Simulation summary

Task: estimate the LDA result for MgZn2O3 (I-4m2) ((110)-plane biaxial strain: +2%).
Answer: calculated E_g (direct) 1.310 eV
In experiments on MgZn2O3 (alloy, P63mc), the band gap is 3.99 eV (film, optical transmission).

Task: estimate the HSE06+D3(BJ) result for TaWSSe3 (P-3m1) (2 GPa).
Answer: mean density of states in a window of roughly ±0.4 eV centred on E_F 0.274 states/eV per atom

Q: What does MACE-MPA-0 (machine-learned potential) give for Mg3Y2Co2 (C2/m) (+4.5% biaxial strain in the (010) plane)?
A: The volume per atom is 21.6 Å3/atom.

Q: What does HSE06 give for Al2B4As3PSb2 (Cm) (+1.5% axial strain in the [010] direction)?
A: The effective mass of electrons is 0.31 m_0.

Q: What does r2SCAN give for a two-dimensional (2D) nanosheet of HfSn2S6 (ε_biax = +2.4% in plane)?
A: The electron affinity is 5.69 eV.

Task: estimate the vdW-DF3-opt1 result for TiNb2S2Se4 (P3m1).
Answer: volume per atom 21.1 Å3/atom

Task: estimate the DD-r²SCANH result for N3Cl (Cmc21) (at 2 GPa).
Answer: calculated E_g 5.25 eV

Q: What does SOGGA give for Nb15Mn (Cmmm)?
A: The mean density of states in a window of roughly ±0.4 eV centred on E_F is 1.277 states/eV per atom.

Task: estimate the r2SCAN result for barium disilicide (BaSi2) (P4332) ((001)-plane biaxial strain: +0.75%) (remark: without LO-TO splitting).
Answer: highest-frequency Γ mode without LO–TO splitting 348 1/cm
Experimentally, BaSi2 (orthorhombic, Pnma) has a highest zone-centre phonon of 486 cm⁻¹ (film, Raman microscopy).

Q: What does PBEsol give for ordered Mg0.4Zn0.6S (Imm2) (-1% axial strain in the [010] direction)?
A: The calculated E_g is 2.46 eV.

Q: What does PBEsol give for ZrTaMo4 (Cmmm) (sheared by +1.2% between the [010] and [001] axes)?
A: The mean density of states in a window of roughly ±0.2 eV centred on E_F is 0.538 states/eV per atom, the strain energy per atom is 0.587 meV per atom and the shear stress σ_s is 0.983 GPa.

Task: estimate the optB88-vdW result for BaSrY2O5 (P-1).
Answer: calculated E_g 3.10 eV

Task: estimate the PBEsol result for PbSnGePAs (P1) (remark: doubtful: it relaxed to a cell whose proportions differ from the given one's by over 8%).
Answer: formation energy per atom 0.05 eV per atom

Q: What does PET-MAD-S 1.6 (machine-learned potential) give for ScCu5Sb (P4/mmm) (remark: without LO-TO splitting)?
A: The highest-frequency Γ mode without LO–TO splitting is 270 1/cm.

Q: What does r2SCAN give for WCoCu (I4mm)?
A: The density is 13.61 g cm⁻³, the average nearest-neighbor distance ⟨d_NN⟩ is 2.509 Å, the a is 3.050 Å, the c lattice constant is 8.039 Å and the average of the 14 shortest interatomic distances from the Co site is 2.696 Å.

Task: estimate the PBEsol result for Mg3WN4 (C2/m) ((001)-plane biaxial strain: +0.5%).
Answer: effective mass of electrons 1.13 m_0

Task: estimate the PBEsol result for Ga4Al2AsSb5 (C2) (+1% biaxial strain parallel to (001), zero out-of-plane strain) (remark: doubtful: the gap is so narrow that the bands may be inverted).
Answer: direction-averaged hole mass m_h (harmonic mean) 0.057 m_0

Q: What does HSE06+D3 give for Hf2PtSe3Te3 (Cm) (+1.6% axial strain in the [100] direction)?
A: The volume per atom is 26.8 Å3/atom.

Task: estimate the OFR2 result for Nb4V2Mo3 (P-3m1) ((0001)-plane biaxial strain: +2%).
Answer: mean density of states in a window of roughly ±0.2 eV centred on E_F 1.060 states/eV per atom

Task: estimate the PBEsol result for MnCo7 (P-6m2) (remark: doubtful).
Answer: formation energy per atom 0.02 eV per atom

Task: estimate the PBEsol result for ordered Fe2NiIn0.5Ga0.5 (P-4m2).
Answer: magnetization M 1.21 Bohr magnetons per atom

Task: estimate the r2SCAN result for Ni2Au3CuSn6 (P-31m) (P-31m ordered phase, 33% dissimilar pairs).
Answer: formation energy per atom -0.17 eV per atom

Task: estimate the PET-MAD-S 1.6 (machine-learned potential) result for dititanium carbide (Ti2C) (P-3m1).
Answer: volume per atom 13.2 Å3/atom

Task: estimate the rev-vdW-DF2 result for Hf2TiSiO8 (P2/m) (9 GPa) (remark: doubtful).
Answer: effective mass of electrons 1.32 m_0